{"compound": "Sr-åkermanite (Sr2MgSi2O7)", "space_group": "P-421m", "system": "substitutional calcium impurity at the magnesium site (CaMg), 1-in-4 replacement", "method": "HSE06 hybrid DFT", "a-axis lattice constant [Å]": 8.102, "c [Å]": 5.191, "mean distance between the dopant and its 4 nearest neighbours [Å]": 2.177, "volume change per atom [%]": 2.358}
{"compound": "Te2Br", "space_group": "Pnma", "system": "I substituting for Br (site 2 of 2), 1 in 16", "method": "r2SCAN+D3(BJ)", "a-axis lattice constant [Å]": 15.36, "b [Å]": 4.028, "c [Å]": 13.12, "mean distance between the dopant and its 2 nearest neighbours [Å]": 3.076, "volume change per atom [%]": 0.754}
{"compound": "Ag1 Al7 La2", "space_group": "P4mm", "system": "substitutional gallium impurity at the aluminum site (GaAl) (site 4 of 5), 1-in-28 replacement", "method": "r2SCAN meta-GGA", "a-axis lattice constant [Å]": 4.364, "c [Å]": 11.08, "mean distance between the dopant and its 4 nearest neighbours [Å]": 2.636, "volume change per atom [%]": -0.096}
{"compound": "Co3 Hf2 Sc2", "space_group": "R-3m", "system": "substitutional niobium impurity at the scandium site (NbSc), 1-in-8 replacement", "method": "r2SCAN meta-GGA", "a-axis lattice constant [Å]": 4.386, "c [Å]": 21.13, "mean distance between the dopant and its 7 nearest neighbours [Å]": 2.601, "volume change per atom [%]": -0.413}
{"compound": "C1 Co2 Mn1 Sn1", "space_group": "P4/mmm", "method": "DFT (PBEsol)", "a-axis lattice constant [Å]": 3.800, "c [Å]": 3.811}
{"compound": "IrIn6", "space_group": "P4/mmm", "system": "Ni substituting for Ir, 1 in 4", "method": "r2SCAN meta-GGA", "a-axis lattice constant [Å]": 4.551, "c [Å]": 8.073, "mean distance between the dopant and its 8 nearest neighbours [Å]": 2.698, "volume change per atom [%]": -0.878}
{"compound": "Au2 Cr1 Pd9", "space_group": "P4/mmm", "system": "substitutional silver impurity at the gold site (AgAu), 1-in-4 replacement", "method": "r2SCAN meta-GGA", "remark": "not the ground state", "a-axis lattice constant [Å]": 3.928, "c [Å]": 11.85, "mean distance between the dopant and its 12 nearest neighbours [Å]": 2.803, "volume change per atom [%]": -0.106}
{"compound": "Ge1 Ta1 Te4", "system": "substitutional silicon impurity at the germanium site (SiGe) in a sheet, 1-in-6 replacement", "method": "r2SCAN meta-GGA", "a-axis lattice constant [Å]": 3.850, "b [Å]": 10.91, "vertical height h between the lowest and highest atoms [Å]": 7.298, "mean distance between the dopant and its 4 nearest neighbours [Å]": 2.667, "ΔA_atom/A_atom [%]": -0.270}
{"compound": "C1 N1 Se2 Y4", "space_group": "P2/m", "method": "r2SCAN meta-GGA", "a-axis lattice constant [Å]": 6.434, "b [Å]": 3.722, "c [Å]": 6.854}
{"compound": "S4 Sb1 Sc6", "space_group": "P21/m", "system": "substitutional lead impurity at the antimony site (PbSb), 1-in-4 replacement", "method": "r2SCAN meta-GGA", "a-axis lattice constant [Å]": 3.780, "b [Å]": 18.68, "c [Å]": 6.348, "mean distance between the dopant and its 8 nearest neighbours [Å]": 3.061, "volume change per atom [%]": 0.399}
{"compound": "Li2 Mn1 Se4 Zr1", "space_group": "P2/m", "method": "r2SCAN meta-GGA", "remark": "not the ground state", "a-axis lattice constant [Å]": 6.683, "b [Å]": 3.851, "c [Å]": 6.763}
{"compound": "omega-phase Ti", "system": "substitutional lanthanum (LaTi) (14-fold site), 11.1% La substitution", "method": "r2SCAN meta-GGA", "a-axis lattice constant [Å]": 4.723, "c [Å]": 2.905, "mean distance between the dopant and its 14 nearest neighbours [Å]": 3.103, "volume change per atom [%]": 9.961}
{"compound": "Cu1 Gd1 S2", "space_group": "P21/c", "method": "DFT (PBEsol)", "a-axis lattice constant [Å]": 6.294, "b [Å]": 6.972, "c [Å]": 6.673, "density [g/cm^3]": 6.516, "mean NN distance [Å]": 2.395, "angle β between the conventional lattice vectors a and c [degrees]": 97.30, "experiment": "a = 6.439, b = 7.04, c = 6.739 Å (X-ray diffraction, on the paper's own axes)"}
{"compound": "Cu1 O6 Pt1 Sr3", "space_group": "C2/c", "system": "substitutional chromium impurity at the platinum site (CrPt), 1-in-4 replacement", "method": "r2SCAN meta-GGA", "remark": "not the ground state", "a-axis lattice constant [Å]": 9.274, "b [Å]": 9.716, "c [Å]": 6.692, "mean distance between the dopant and its 6 nearest neighbours [Å]": 1.942, "volume change per atom [%]": -0.996}
{"compound": "At6 Fr2 Th1", "space_group": "Fm-3m", "system": "substitutional iodine impurity at the astatine site (IAt), 1-in-24 replacement", "method": "r2SCAN meta-GGA", "a-axis lattice constant [Å]": 12.50, "mean distance between the dopant and the closest atom [Å]": 3.075, "volume change per atom [%]": -0.235}
{"compound": "Au2 Ga1 Sn2", "space_group": "Cmc21", "system": "substitutional aluminum impurity at the gallium site (AlGa), 1-in-6 replacement", "method": "r2SCAN meta-GGA", "a-axis lattice constant [Å]": 4.293, "b [Å]": 13.06, "c [Å]": 8.572, "mean distance between the dopant and its 5 nearest neighbours [Å]": 2.642, "volume change per atom [%]": -0.117}